## W2GaC [P63/mmc]
DFT (PBEsol) results
remark: without LO-TO splitting
ω_max(Γ): 645 cm^-1

## Cs2Hg3Sn2S8 [P-1]
MACE-MPA-0 (machine-learned potential) results
remark: without LO-TO splitting
ω_max(Γ): 338 cm^-1

## Al2AsSb [Pmn21], at 6 GPa
DFT (PBEsol) results
remark: without LO-TO splitting
ω_max(Γ): 391 cm^-1

## Be2CuInS4 [I-42m]
PET-MAD-S 1.6 (machine-learned potential) results
remark: without LO-TO splitting
ω_max(Γ): 562 cm^-1

## BaFe2PAs [I4mm], +0.75% uniaxial strain along [100]
DFT (r2SCAN) results
remark: without LO-TO splitting
ω_max(Γ): 416 cm^-1

## PtN2 [Pa-3], uniaxial [001] strain of +0.75%
DFT (PBEsol) results
remark: without LO-TO splitting
ω_max(Γ): 909 cm^-1
expt.: unstrained PtN2 (Pa-3): highest zone-centre phonon = 892 cm⁻¹ (Raman)

## Pb4GeSn3 [Amm2]
hybrid DFT (HSE06) results
remark: without LO-TO splitting
ω_max(Γ): 195 cm^-1

## GaTaO4 [Cmmm]
DFT (r2SCAN) results
remark: without LO-TO splitting
ω_max(Γ): 839 cm^-1